{"formula": "SnSiC4P8", "sg": "P-43m", "xc": "PET-OMat-S (machine-learned potential)", "mean atomic volume [Å^3/atom]": 63.9}
{"formula": "cubic Ge6N6NiZn", "sg": "Fm-3m", "xc": "PBEsol", "mean atomic volume [Å^3/atom]": 30.7}
{"formula": "Rh3Ni3Ru2Al8", "sg": "P4/mmm", "case": "P4/mmm order with 83% unlike pairs", "xc": "PBEsol", "average DOS within approximately ±0.4 eV of the Fermi level [states/eV per atom]": 0.374, "total energy with respect to the P4/mmm configuration with 50% unlike-atom pairs [meV per atom]": 16.33}
{"formula": "cubic BaFeLuO6Sr", "sg": "F-43m", "xc": "SCAN0", "maximum local spin moment [μ_B]": 2.957}
{"formula": "tetragonal Ag3BiO4", "sg": "I-42m", "case": "on the lattice of Ag3NbO4", "xc": "LDA", "calculated bandgap [eV]": 0.00}
{"formula": "SnSiO4", "sg": "F-43m", "xc": "rigid-ion Morse (force field)", "mean atomic volume [Å^3/atom]": 22.5}
{"formula": "tetragonal O2Si", "sg": "I4_1/amd", "case": "started as anatase", "xc": "BKS (force field)", "mean atomic volume [Å^3/atom]": 8.2, "expt.": "O2Si (P3221): volume = 12.55 Å³/atom (diffraction)"}
{"formula": "Rh2O3(II)-type In2O3", "xc": "r²SCAN", "distance from O to its farthest first-shell neighbor [Å]": 2.303}
{"formula": "tetragonal Fe3Ni2", "sg": "P4/mmm", "case": "+1.6% uniaxial strain along [100], other dimensions held", "xc": "PBEsol", "average DOS within approximately ±0.2 eV of the Fermi level [states/eV per atom]": 0.712, "spin polarisation of the electronic states near the Fermi level [%]": -17.45, "maximum local spin moment [μ_B]": 2.561, "E_strain [meV per atom]": 3.417, "uniaxial stress (+ tensile, − compressive) [GPa]": 5.736, "expt.": "unstrained Fe0.6Ni0.4 (alloy, Fm-3m): ordered moment = 2.44 μB (polycrystal, for Fe, 298 K, disordered, neutron scattering)"}
{"formula": "monoclinic Co2Ga3Mg2", "sg": "C2/m", "case": "+2% biaxial strain in the (001) plane", "xc": "LDA", "calculated bandgap [eV]": 0.00}
{"formula": "rutile O2W", "case": "at 1.5 GPa", "xc": "OFR2", "average DOS within approximately ±0.2 eV of the Fermi level [states/eV per atom]": 0.294}
{"formula": "tetragonal AlPbPt6", "sg": "P4/mmm", "xc": "SCAN", "average DOS within approximately ±0.2 eV of the Fermi level [states/eV per atom]": 0.442}
{"formula": "tetragonal Co2GaHf2InIr2", "sg": "P-4m2", "case": "+1% biaxial strain in the (001) plane", "xc": "r²SCAN", "average DOS within approximately ±0.2 eV of the Fermi level [states/eV per atom]": 0.583, "E_strain [meV per atom]": 3.182, "average of the two in-plane principal stresses (tension taken as positive) [GPa]": 3.461}
{"formula": "Pt4S5Te3", "sg": "Pm", "case": "+3% shear strain between [100] and [010]", "xc": "r2SCAN+D3(BJ)", "avg. NN distance r_NN [Å]": 2.461, "shortest bond length from Te to its first coordination sphere [Å]": 2.614, "distance from Te to its farthest first-shell neighbor [Å]": 2.647}
{"formula": "trigonal InTe2", "sg": "P-3m1", "case": "-0.5% biaxial strain in the (10-10) plane", "xc": "PBEsol", "average DOS within approximately ±0.2 eV of the Fermi level [states/eV per atom]": 0.535, "⟨v_F⟩ [10⁵ m/s]": 8.136, "E_strain [meV per atom]": 0.301, "average of the two in-plane principal stresses (tension taken as positive) [GPa]": -0.344}
{"formula": "trigonal As2GaIn", "sg": "P3m1", "xc": "HSE06", "formation enthalpy [eV per atom]": -0.38}
{"formula": "B4 OZn", "case": "-2.4% biaxial strain in the (10-10) plane", "xc": "PBEsol", "electron effective mass m* [m₀]": 0.14, "expt.": "unstrained OZn (P63mc): electron mass = 0.28 m_e (density-of-states)"}
{"formula": "orthorhombic GaHg2NaS4", "sg": "Ama2", "xc": "BEEF-vdW", "remark": "doubtful", "hole conductivity effective mass (directional harmonic mean) [m₀]": 0.525}
{"formula": "filled skutterudite As12LaOs4", "case": "at 6 GPa", "xc": "PBEsol", "average DOS within approximately ±0.4 eV of the Fermi level [states/eV per atom]": 0.522}
{"formula": "tetragonal MnPt6Ta", "sg": "P4/mmm", "xc": "r²SCAN", "remark": "without LO-TO splitting", "ω_max(Γ) [1/cm]": 196}
{"formula": "tetragonal CuNi4Ru5", "sg": "P4/mmm", "xc": "PBEsol", "mean atomic volume [Å^3/atom]": 12.0}
{"formula": "HfZr2TiN2", "sg": "Pm", "xc": "r²SCAN", "mean atomic volume [Å^3/atom]": 15.0}
{"formula": "Nb4Mo3Ru2", "sg": "P-3m1", "xc": "HSE06", "remark": "doubtful: it includes the strain energy of another functional's geometry", "formation enthalpy [eV per atom]": -0.25}
{"formula": "trigonal Ga8S3Se5", "sg": "P3m1", "xc": "r2SCAN+D3(BJ)", "calculated minimum direct energy gap [eV]": 1.667}